Calculated properties

compound & symmetry & theory & calculated band gap [eV] & measured \\
\hline
rhombohedral Ba8La15CrO32 & R-3m, no. 166 & DFT-HSE06 & 4.17 & - \\
monoclinic ScGaO3 & C2/m, no. 12 & DD-RSH-CAM with spin-orbit coupling & 6.84 & - \\
beta-SrGe(PO4)2 & - & DFT-HSE06 & 6.46 & - \\
Sr3MgSi2O8 & C2/c & DD-r2SCANH with spin-orbit coupling & 8.45 & Sr3MgSi2O8 (monoclinic P21/a, P21/c): band gap = 5.96 eV (powder, diffuse reflectance spectroscopy) \\
monoclinic Ca23CrZr4O32 & P2/m, no. 10 & r2SCAN0 & 4.45 & - \\
tetragonal CaNi2Si3 & I4/mmm, no. 139 & DFT-r2SCAN & 0.00 & - \\
monoclinic CuCdAlTe3 & Cc, no. 9 & DFT-HSE06 & 1.53 & - \\
VRe2O9 & Cmc21 & r2SCAN+rVV10 & 1.58 & - \\